PdAu (space group Imma); DFT (r2SCAN); volumetric mass density 15.52 g/cm³; avg. NN distance rNN 2.841 Å; unit-cell edge length a 5.695 Å; b 8.024 Å; c-axis lattice parameter 5.683 Å
Ti3Ir (space group Fm-3m); DFT (r2SCAN) (remark: not the ground state); volume 15.7 Å³/atom [experimental value: Ti3Ir (Pm-3n): volume 15.64 Å³/atom (diffraction)]
WFeRu6 (space group P4/mmm), shear strain of +2.25% between the [001] and [110] directions; DFT (r2SCAN) (remark: not the ground state); magnetic moment 0.00 μ_B/atom
4H-GeC, uniaxial strain ∥ [0001]: -4.5%; hybrid DFT (HSE06); theoretical band gap 2.55 eV
PoAsBr (space group P3m1); r²SCAN+D3(BJ); volume 29.1 Å³/atom
InBN2 (space group P-6m2), on the lattice of GaBN2; BEEF-vdW (remark: doubtful: it relaxed to a cell whose proportions differ from the given one's by over 8%); density of states N(E) averaged over approximately EF ± 0.2 eV 0.205 states/eV per atom; average band velocity magnitude at EF 2.604 10⁵ m/s
C34H44 (space group P-1), at p = 4.5 GPa; HSE06+D3; theoretical minimum direct energy gap 1.844 eV
Mg2GeO4 (space group Fd-3m); DFT (r2SCAN); electron effective mass 0.35 m₀
Pt5ZnSi (space group P4/mmm); r²SCAN+SOC; volume 15.1 Å³/atom
ScZrTaO6 (space group P4_2nm), at p = 10 GPa; hybrid DFT (HSE06); theoretical band gap 4.74 eV
Co2Ni3Si10 (space group Immm), -1.2% biaxial strain in the (001) plane; DFT (r2SCAN); theoretical band gap 0.00 eV
MnBi2AlO6 (space group R3); PBEsol+SOC; theoretical band gap 0.00 eV
Rh2FeSe6 (space group C2/m); DFT (PBEsol) (remark: doubtful: the average over energy may be far from the value at the Fermi level itself, and can even change the other way); density of states N(E) averaged over approximately EF ± 0.2 eV 0.358 states/eV per atom
MoRu3Ni2 (space group Amm2), +1% uniaxial strain along [100]; HISS (remark: doubtful: the k-mesh, or the interpolation on it, may be too coarse); density of states N(E) averaged over approximately EF ± 0.2 eV 0.657 states/eV per atom
CrFeCo4Al2 (space group R-3m); DFT (r2SCAN); B0 206 GPa
CaBeP2Te3Se3 (space group P1); M06-SX; theoretical minimum direct energy gap 2.037 eV